Computed values

Crystal	Symmetry	Case	measured	Theory	Remark	Theoretical E_gap [eV]
CrPtF6	P-1	spins alternating (001) planes	-	HISS	-	3.9
cubic Au-Co compound Au7Co	Fm-3m, #225	-	-	HLE17	not the ground state	0.0
ZrNb3AlN5	Imm2	-	-	WC	-	0.0
trigonal SbS	P-3m1, #164	-	-	vdW-DF3-opt2	-	0.0
rhombohedral Y-Co-Ni-Ga compound YCo2NiGa4	R-3m, #166	uniaxial strain ε = -0.5% along [0001]	-	r²SCAN+rVV10	-	0.0
low cristobalite (SiO2)	-	applied [001]–[110] shear of +1.5%	unstrained SiO2 (hexagonal, P3121): band gap 8.9 eV (direct)	DD-RSH-CAM	-	10.8
tetragonal CsTlTcFCl5	P4mm, #99	-	-	HISS	doubtful: the run may have ended in a false, metastable or unconverged electronic or spin state	0.0
Cu4ZnCdSi2S4Se4	P1	-	-	N12-SX	-	2.0
wurtzite-derived BeSiN2	-	biaxial ε∥ = -0.5%, (010) plane	-	HSE06	-	6.5
Pt2Ni2AgRu3	I4mm	on the lattice of Pt2Ni2CuRu3	-	HISS	-	0.0
LiAsO2	P4/nmm	-	-	DD-PBE0	-	1.3
In2Ga2P3As	Pm	-	-	LDA	doubtful: the gap is so narrow that the bands may be crossed or inverted	0.1
rhombohedral manganese sulfide MnS2	R-3m, #166	-	MnS2 (Pa-3): band gap 2.0 eV (approximate value quoted from Zhou et al.)	HSE06	-	0.5
ilmenite-type NiTiO3	-	ε = +2% along [0001], all other strain components zero	-	HSE06	-	4.1
NaCa2Ga4	Immm	on the lattice of SrCa2Ga4	-	PBEsol	-	0.0
tetragonal Rh-Pt-Ag compound RhPt5Ag4	P4/mmm, #123	-	-	HISS	-	0.0
orthorhombic Sc-Mn-Cu-Ga compound Sc2MnCuGa4	Amm2, #38	-	-	GAM	-	0.0
TiIn2AlO6	R3	+1% biaxial strain in the (0001) plane	-	LAK	-	0.0
monoclinic Ba-Pt-Ni compound Ba4PtNi	C2/m, #12	keeping the Ba4PtPd lattice	-	PBEsol	-	0.0
CuAl2-type FeGe2	-	ε = +3% along [100], all other strain components zero	unstrained FeGe2 (I4/mcm): band gap 0 eV (metallic, no gap)	r²SCAN	-	0.0
Mg2LaSmCu4	P-6m2	+1% uniaxial strain along [0001], other dimensions held	-	HSE06	-	0.0
rhombohedral Sr2AgO2Br	R-3m, #166	-	-	PBEsol	-	2.8
chalcopyrite MgGeP2	-	at a pressure of 6 GPa	MgGeP2 (sphalerite, F-43m) at ambient pressure: band gap 2.0 eV	DD-RSH-CAM	-	1.9
rhombohedral nickel cobalt copper oxide Ni4CoCu3O8	R-3m, #166	-	-	PBEsol+DMFT	-	0.0
monoclinic La-Pd-Pt-Al compound La2Pd4Pt2Al	C2/m, #12	-	-	r²SCAN-L	-	0.0
trigonal Ti-Nb-Cu compound Ti2Nb2Cu3	P3m1, #156	-	-	PBEsol	-	0.0
triclinic Mg3Zn3S5Se	P1, #1	-	-	OFR2	-	2.7
A15 Mo3Si	Pm-3n, #223	biaxial ε∥ = -1.5%, (001) plane	unstrained Mo3Si (Pm-3n): band gap 0 eV (a metal, no gap)	PBEsol	-	0.0
tetragonal Ru-Zn-Ga compound Ru4ZnGa5	P4/mmm, #123	-	-	HISS	-	0.0
rhombohedral bismuth ruthenium titanium oxide Bi2RuTiO6	R-3m, #166	at a pressure of 3 GPa	-	HSEsol	-	0.6
orthorhombic lithium tantalum bismuth oxide Li6TaBiO8	Fmm2, #42	uniaxial strain ε = -3% along [010]	-	M06-HF	-	10.2
Fe6BN2	P-31m	at 15 GPa	-	HSE06	-	0.0